Simulation summary

1. cesium gold mercury telluride (CsAuHgTe2) in Cmme, #67: hybrid DFT (HSE06) average volume per atom 39 A^3/atom
2. tantalum hafnium indium carbide (TaHfInC) in P-6m2, #187: r2SCAN+SOC average volume per atom 16 A^3/atom
3. silver zinc indium selenide (AgZn2InSe4) in I-42m, #121, biaxial ε∥ = -4.5%, (001) plane: DFT (PBEsol) total energy per atom referenced to zero strain 19.69 meV atom⁻¹, average in-plane normal stress (+ tensile, − compressive) -2.937 GPa
4. FrCs4HBr4 in I4/m, +1.5% uniaxial strain along [100]: DD-r2SCANH+SOC computed smallest valence-to-conduction band gap at the same k-point 5.856 eV
5. TiMo7 intermetallic in P4/mmm, #123, (001) biaxial strain, ε∥ = -3%, ε⊥ = 0: EAM (force field) (remark: without LO-TO splitting) top zone-centre optical mode 328 cm-1
6. silver titanium fluoride (Ag3TiF7) in Cm, #8: DFT (r2SCAN) (remark: doubtful) hole effective mass (harmonic mean over directions) 5.604 m0
7. ZnPd2Cu intermetallic in Fm-3m, #225, biaxial ε∥ = +0.8%, (110) plane: CHGNet 0.3.0 (machine-learned potential) (remark: without LO-TO splitting) top zone-centre optical mode 159 cm-1
8. Y2ZnIn intermetallic in P4/mmm, #123, +2.4% [001] uniaxial strain: DFT (r2SCAN) softest optical mode frequency at q = 0 (negative if unstable) 100.3 cm-1
9. iron chromium sulfide (FeCr2S4) in C2/m, #12, at 6 GPa: DFT (r2SCAN) (remark: without LO-TO splitting) top zone-centre optical mode 464 cm-1; vs experimental value: FeCr2S4 (cubic spinel, Fd-3m) at ambient pressure: highest zone-centre phonon = 380 cm⁻¹ (single crystal, FIR reflectivity)
10. sodium bisulfide (NaHS) in I4/m, #87, biaxial ε∥ = -2.4%, (001) plane: G0W0+BSE real part of the complex refractive index at 589 nm with excitonic effects 2.015
11. MgRhPtAl intermetallic in F-43m, #216: hybrid DFT (HSE06) average DOS within approximately ±0.2 eV of the Fermi level 0.308 states/eV per atom, average Fermi velocity 6.028 10⁵ m/s
12. V2NAs in P63/mmc, #194: DFT-LDA average volume per atom 11 A^3/atom
13. BaMgAsH in P3m1, #156: hybrid DFT (HSE06) computed VBM–CBM gap 2.5 eV
14. KRbTeSe in P3m1: hybrid DFT (HSE06) computed VBM–CBM gap 1.2 eV
15. Au3Cu2Sn intermetallic in R32, #155: HSEsol+SOC average DOS within approximately ±0.2 eV of the Fermi level 0.312 states/eV per atom
16. ferroelectric orthorhombic hafnium dioxide, (100) biaxial strain, ε∥ = +2%, ε⊥ = 0: PET-OMAD-S (machine-learned potential) total energy per atom referenced to zero strain 14.00 meV atom⁻¹, average in-plane normal stress (+ tensile, − compressive) 10.16 GPa
17. silyl bromide (SiH3Br) in Cmc21, #36: HSE06+D3 cell length a 7.259 angstrom, lattice constant b 5.807 angstrom, length of lattice vector c 8.753 angstrom, D_calc 1.998 g/cc, mean nearest-neighbour distance 1.627 angstrom, min. Br–1NN distance 2.239 angstrom
18. HfTaAl2 intermetallic in P4/mmm, #123: hybrid DFT (HSE06) computed VBM–CBM gap 0.0 eV
19. niobium hafnium carbide (NbHf5C6) in P-3m1, #164: DFT (PBEsol) elastic tensor component C33 498.4 GPa, elastic tensor component C44 211.1 GPa, Poisson's ratio (Hill) 0.197, longitudinal sound velocity vl (polycrystalline) 6.559 km/s, shear sound speed (polycrystalline) 4.030 km/s, Debye temperature from elastic wave velocities 578.3 K
20. γ-TiCu in P4/nmm, #129, biaxial ε∥ = +2.4%, (100) plane: EAM (force field) average volume per atom 15 A^3/atom; vs experimental value: unstrained TiCu (P4/nmm): volume = 14.22 Å³/atom (diffraction)
21. cesium erbium sulfide (CsErS2) in R-3m, #166, biaxial ε∥ = +2.4%, (0001) plane: DFT (PBEsol) softest optical mode frequency at q = 0 (negative if unstable) 55.33 cm-1
22. KCdSbCl6 in P312, #149: DFT (r2SCAN) relative permittivity εr (electronic contribution, averaged over directions) 3.090, polarization-averaged long-wavelength refractive index 1.758, optical birefringence (extraordinary minus ordinary) -0.161
23. TiIrCu intermetallic in Cmcm, #63: DFT (r2SCAN) average volume per atom 14 A^3/atom
24. ordered Sn0.2Si0.8 in C2/m, #12: DFT (r2SCAN) cell length a 13.28 angstrom, lattice constant b 3.996 angstrom, length of lattice vector c 9.801 angstrom, D_calc 3.381 g/cc, mean nearest-neighbour distance 2.395 angstrom, cell angle beta (conventional cell) 119.2 deg
25. Nb3CN2 in P-62m, #189: DFT (PBEsol) enthalpy of formation -1.0 eV/atom
26. LuScIn4S8 in C2/m, -2% biaxial strain in the (010) plane: DFT (r2SCAN) cell length a 13.29 angstrom, lattice constant b 7.922 angstrom, length of lattice vector c 7.639 angstrom, D_calc 4.715 g/cc, mean nearest-neighbour distance 2.572 angstrom, min. S–1NN distance 2.527 angstrom
27. ordered EuSe0.25Te0.75 in R-3m, #166: DFT (r2SCAN) net spin moment 3.5 μB/atom
28. ordered CdSe0.5Te0.5 in P-4m2, #115: DFT (r2SCAN) maximum zone-centre phonon frequency ω_max of the modelled cell 171.4 cm-1
29. Ni5Al intermetallic in Cmmm, #65, -4.5% [001] uniaxial strain: DFT (r2SCAN) (remark: without LO-TO splitting) top zone-centre optical mode 356 cm-1
30. Nb3W2V intermetallic in P4/mmm, #123: hybrid DFT (HSE06) enthalpy of formation 0.0 eV/atom
31. Li2InAlTe4 in I-4: HSE12 computed VBM–CBM gap 2.9 eV
32. LiZnSH in R-3m, #166: DFT (PBEsol) (remark: without LO-TO splitting) top zone-centre optical mode 1646 cm-1